Computed values

Crystal  Space group  Case  measured  Method  Volume per atom [Å³/atom]
SrScNi  Cmcm  -  -  DFT-r2SCAN  27
ZrNb2Te6  C2/m  -  -  rev-vdW-DF2  27
CaCu3V4O12  Im-3  -  volume 9.66 Å³/atom (diffraction)  DFT-r2SCAN  10
Y5AlS4  I4/m  -  -  r²SCAN+rVV10  22
Ba3PdBi2  Pnma  -  -  r²SCAN+rVV10  37
L12 LaSn3  Pm-3m  no spin  LaSn3 (Pm-3m): volume 27.17 Å³/atom (diffraction)  DFT-r2SCAN  28
Ca2HgN2  I4/mmm  -  -  DFT-r2SCAN  17
Hf2CoIn  C2/m  -  -  r²SCAN+rVV10  19
Ti7Nb8SnC16  P-1  -  -  DFT-r2SCAN  11
Ba8W16SiO51(TeO3)7  Cm  -  -  DFT-r2SCAN  15
Tm6NiTe2  P-62m  -  -  DFT-r2SCAN  25
pyrochlore Y2Ti2O7  -  -  volume 11.70 Å³/atom (293 K, diffraction)  DFT-PBEsol  12